Simulation summary

ordered MnSi0.5Ge0.5 (P2_1), -1.6% isotropic strain within the (001) plane by HSE -> net spin moment 1.15 μ_B/atom; vs lab value: unstrained MnSi0.5Ge0.5 (alloy, B20 cubic chiral, P213): saturation moment per atom 0.5 μB (high-field magnetization)
Pu (P63/m) by LDA (remark: doubtful) -> net spin moment 2.03 μ_B/atom
Ni2Pd6Fe (Fmmm), -1.2% isotropic strain within the (001) plane by r²SCAN -> net spin moment 0.78 μ_B/atom
VTiS3Se (Pm) by rVV10 -> net spin moment 0.17 μ_B/atom